Calculated properties

We ran DFT-r2SCAN on iron gallium germanide (FeGa6Ge2) in P-62m and found that its formation energy is 0.14 eV per atom. We ran DFT-r2SCAN on ordered MgGe0.5Si0.5N2 in Pc and found that its formation energy is -1.05 eV per atom. When matlockite-type barium bromide fluoride is calculated with AFQMC on cohesion (with the RPA's size correction), the cohesive energy from auxiliary-field quantum Monte Carlo is 4.85 eV per atom and the fraction of the cohesive energy due to electron correlation is 25 %. We ran DFT-r2SCAN on D019 Mn3Ga in P63/mmc and found that its magnetic moment enhancement for a volume increase of 1% is 0.66 %. When Ca2Al2O5 in Ima2 is calculated with diffusion Monte Carlo on cohesion (with LDA's fixed nodes), the cohesive energy E_coh from diffusion quantum Monte Carlo is 6.08 eV per atom. We ran DFT-HSE06 on La5O2NS4 in C2/m and found that its formation energy is -2.69 eV per atom. When V2Mo2C3 in C2/m is calculated with PBEsol+DMFT at 600 K with a fixed double counting, the DMFT magnetic-ion character of the band-edge states (lesser of the two edge values, 0 if there is no gap or a broad band defines it) is 0.00 %. We ran DFT-r2SCAN on the (0001) surface of intermetallic Fe2Co3Al in P-3m1 and found that its surface energy σ is 2.85 J/m^2. We ran DFT-r2SCAN on La4Ni3Zn in Pmm2 and found that its atomic volume is 24.0 Å³/atom. We ran r2SCAN+rVV10 on the (110) surface of tetragonal thallium indium selenide and found that its valence band maximum below the vacuum level is 4.64 eV. When Na3Cu4S4 in Pbam is calculated with DFT-r2SCAN, the modulus of rigidity (G) is 21 GPa and the elastic modulus is 54 GPa. We ran DFT-r2SCAN on VMnGa5 in Cmmm and found that its modulus of rigidity (G) is 70 GPa and its elastic modulus is 172 GPa. Experimentally, Ca3N2 (Ia-3) has a formation enthalpy of -435 kJ/mol, or -0.902 eV/atom (298 K). When tricalcium dinitride (Ca3N2) in C2/m is calculated with DFT-r2SCAN, the formation energy is -0.91 eV per atom. When Cd4MnTe5 in I-4 is calculated with r2SCAN+rVV10, the formation energy is -0.52 eV per atom. We ran DFT-r2SCAN on the (001) surface of Te2O5 in P21 and found that its valence band maximum below the vacuum level is 7.43 eV. Experiment gives As2Te3 (C2/m) a density of 6 g/cm³ (monoclinic, single crystal, 293 K) and a cohesive energy of 2.64 eV per atom (heats of formation). When monoclinic diarsenic tritelluride is calculated with r2SCAN+rVV10, the ρ is 6.04 g/cm³, the formation energy with respect to competing phases is -7 meV/atom and the energy of cohesion is 2.73 eV per atom. When Ti3O5 (C2/c) is measured, the volume is 10.68 Å³/atom (300 K, diffraction). We ran DFT-r2SCAN on gamma-Ti3O5 in C2/c and found that its atomic volume is 10.7 Å³/atom. When intermetallic LaMg2Ni9 in R-3m is calculated with DFT-r2SCAN (remark: not an altermagnet), the degree of spin polarisation of a current flowing in the best direction is 0.00 %, the largest altermagnetic splitting between spin-up and spin-down bands is 0.00 eV and the average altermagnetic spin splitting is 0.000 eV. When the (0001) surface of iron tantalum sulfide (FeTa4S8) in P63/mmc is calculated with DFT-r2SCAN, the electron work function is 4.55 eV. We ran DFT-r2SCAN on Ti2PdCu2 in Immm and found that its largest atomic magnetic moment is 0.50 μ_B, its saturation magnetic polarisation J_s is 0.00 T, its absolute spin polarisation at the Fermi level is 0.00 % and its energy gain of the FM state over the most stable alternative spin configuration is -5 meV per magnetic atom. When AgGaTeSe in I212121 is calculated with r2SCAN+rVV10, the atomic volume is 27.2 Å³/atom. When hafnium oxide (Hf6O) in R-3 is calculated with derived from r2SCAN and from the RPA on formation and cohesion (on r2SCAN's orbitals), the unsigned error in the DFT E_form relative to RPA is 0.027 eV per atom. We ran DFT-r2SCAN on Ga2SiSe in I-42d and found that its total magnetic moment per atom is 0.00 μB/atom. We ran DFT-r2SCAN on the (111) surface of sodium calcium phosphide (NaCaP) in F-43m (remark: may be polar) and found that its surface energy σ is 0.61 J/m^2.